Calculated properties

Calculations on SrSn2Se4 (Fdd2) with r²SCANh (remark: it relaxed far from the starting structure) yield a V/N of 31.2 Å³/atom. Experimentally, it has a volume of 28.99 Å³/atom (293 K, diffraction).
Calculations on alpha-Zn2SiO4 with BLYP yield a length of lattice vector a of 14.232 Å and a cell length c of 9.485 Å. In experiments on it, a = 13.948, c = 9.315 Å (diffraction).